Sn2PbBaO6 (space group P4/mmm, tetragonal) / PBE / electron effective mass m* 0.20 m0
ordered Ba0.5Sr0.5NbO3 (space group Fm-3m, cubic), -1.5% biaxial strain in the (001) plane / MACE-MPA-0 (machine-learned potential) / V/N 14 Å3/atom
PbHgTe2 (space group P4/mmm) / PBEsol / bulk elastic modulus 47 GPa
ordered Ga0.75Al0.25As0.25P0.5Sb0.25 (space group Amm2, orthorhombic) / LDA (remark: doubtful) / harmonic mean of the directional hole effective masses 0.287 m0
Zn2Cu5O7 (space group C2/m, monoclinic) / PBEsol / computed VBM–CBM gap 0.0 eV
CdTeMoO6 (space group P-421m, tetragonal), +2.4% biaxial strain in the (001) plane, other dimensions held / HSE06@PBE / computed lowest direct bandgap 4.738 eV [experiment: unstrained CdTeMoO6 (tetragonal, P-421m): band gap = 3.59 eV]
Cr3VB3C (space group Amm2, orthorhombic), +0.8% biaxial strain in the (001) plane / MACE-MPA-0 (machine-learned potential) / V/N 8 Å3/atom
AlScYN3 (space group P3m1, trigonal) / PBEsol (remark: doubtful: the gap is so narrow that the bands may be inverted) / harmonic mean of the directional hole effective masses 0.419 m0
B11 AgZr / EAM (force field) (remark: doubtful: it relaxed to a cell whose proportions differ from the given one's by over 8%) / V/N 20 Å3/atom [experiment: volume = 19.85 Å³/atom (diffraction)]
rutile TiO2 (space group P42/mnm), +1.5% shear strain between [100] and [001] / PET-OMAD-S (machine-learned potential) / energy relative to the unstrained structure 0.835 meV per atom / shear stress τ 1.739 GPa
ordered Hg0.5Zn0.5S0.5Te0.5 (space group R3m, rhombohedral) / LDA (remark: without LO-TO splitting) / highest optical phonon frequency at Γ 332 1/cm
Fe2BiRuO6 (space group R3, rhombohedral) / HSE06 (remark: doubtful) / net magnetic moment μ 0.1 μB per atom
AgGdS2 (space group R3m, rhombohedral) / PBE / computed VBM–CBM gap 0.3 eV
Al5CoW2 (space group P4/mmm, tetragonal), +1% uniaxial strain along [100] / PBEsol / net magnetic moment μ 0.2 μB per atom
CdSnW2O8 (space group P2) / HSE06@PBE / computed VBM–CBM gap 2.6 eV
GaIn5Se5S (space group P3m1, trigonal) / PBE+D3(BJ) / V/N 28 Å3/atom